Within PET-OMAD-S+D3(BJ) (machine-learned potential), kesterite ZnCu2GeS4 ((100) biaxial strain, ε = +1%) is found to have a mean atomic volume of 17.7 Å3/atom.
Within DFT (PBEsol), orthorhombic Al2GaInN4 (Amm2) is found to have a mean atomic volume of 11.9 Å3/atom.
rhombohedral BP (R-3m) was studied in PET-OMat-S (machine-learned potential), where its mean atomic volume equals 11.8 Å3/atom. In the lab, BP (F-43m) shows a volume of 11.68 Å³/atom (diffraction).
AlTaW4 (Cmmm) was studied in hybrid DFT (HSE06), where its mean atomic volume equals 16.1 Å3/atom.
wurtzite ZnTe (P6_3mc) was studied in Stillinger-Weber (force field), where its mean atomic volume equals 28.4 Å3/atom. Experimentally, it has a volume of 27.59 Å³/atom (diffraction).
Within PET-OMAD-S (machine-learned potential), ScAlN2 (R-3m) is found to have a mean atomic volume of 9.7 Å3/atom.
trigonal ZnCu2Mg3Si2 (P3m1) was studied in hybrid DFT (HSE06), where its mean atomic volume equals 16.7 Å3/atom.
Within PET-MAD-S 1.6 (machine-learned potential), SrMgAl4 (P6/mmm) (-2% uniaxial strain along [11-20]) is found to have a mean atomic volume of 22.2 Å3/atom.
Zr4CN3 (R-3m) was studied in PET-MAD-S 1.6 (machine-learned potential), where its mean atomic volume equals 12.4 Å3/atom.
Within OFR2, LaRuRh2B (P4/mmm) is found to have a mean atomic volume of 15.2 Å3/atom.
tetragonal Al7AuSr2 (P-4m2) was studied in SCAN, where its mean atomic volume equals 21.4 Å3/atom.
Within DFT (r2SCAN), tetragonal Bi3Sc4SbSe4 (I4mm) is found to have a mean atomic volume of 25.4 Å3/atom.
hexagonal ZnCd5 (P-6m2) was studied in optB86b-vdW, where its mean atomic volume equals 20.7 Å3/atom.
cubic SnInSb (F-43m) was studied in r2SCAN+rVV10+SOC, where its mean atomic volume equals 31.6 Å3/atom.
tetragonal Ba2Sb (I4/mmm) (uniaxial strain ε = -1% along [110]) was studied in DFT (PBEsol), where its mean atomic volume equals 40.7 Å3/atom.
tetragonal Cu2RhSc (I4/mmm) was studied in r2SCAN-L, where its mean atomic volume equals 14.2 Å3/atom.
Within DFT (PBEsol), Pd2Si (I4/mmm) is found to have a mean atomic volume of 13.8 Å3/atom. As measured, Pd2Si (P-62m) has a volume of 13.94 Å³/atom (diffraction).
tetragonal SrSiAs2 (I-42d) was studied in DFT (PBEsol), where its mean atomic volume equals 24.7 Å3/atom.
Sn5Si7 (P3m1) was studied in DFT-LDA, where its mean atomic volume equals 24.7 Å3/atom.
monoclinic Al2MgBa2As4 (C2/m) was studied in DFT-LDA, where its mean atomic volume equals 24.3 Å3/atom.
Within hybrid DFT (HSE06), cubic CaSr3SO3 (Pm-3m) is found to have a mean atomic volume of 19.6 Å3/atom.
monoclinic TlHg2AgSe2S2 (Cm) was studied in hybrid DFT (HSE06), where its mean atomic volume equals 27.6 Å3/atom.
Within vdW-DF-cx, tetragonal CuO (P4_2/mmc) ((100) biaxial strain, ε = +4.5%) is found to have a mean atomic volume of 11.4 Å3/atom. As measured, unstrained CuO (C2/c) has a volume of 10.13 Å³/atom (diffraction).
InGeCrF6 (P3) (-0.75% uniaxial strain along [11-20]) was studied in r2SCAN+rVV10, where its mean atomic volume equals 15.9 Å3/atom.
Within DFT (PBEsol), tetragonal MgBaAsF (P4/nmm) is found to have a mean atomic volume of 22.5 Å3/atom.
tetragonal ZnIrBa2N (P4/mmm) was studied in DFT-LDA, where its mean atomic volume equals 23.8 Å3/atom.
Within DFT (r2SCAN), rhombohedral NbLaSr2O6 (R-3) is found to have a mean atomic volume of 15.2 Å3/atom.
MgLa2Y (P4mm) was studied in DFT-LDA, where its mean atomic volume equals 29.3 Å3/atom.
monoclinic CdAg2SiSSe3 (Cm) ((001) biaxial strain, ε = +1%) was studied in HSE12, where its mean atomic volume equals 25.1 Å3/atom.
trigonal SnHf2S3Se3 (P3m1) ((0001) biaxial strain, ε = -1.5%) was studied in HSE06+D3(BJ), where its mean atomic volume equals 21.9 Å3/atom.
Ba2ScO3F (P4/nmm) was studied in HSEsol, where its mean atomic volume equals 16.2 Å3/atom.
Within PET-MAD-S 1.6 (machine-learned potential), hexagonal CaSb (P6_3/mmc) is found to have a mean atomic volume of 32.3 Å3/atom.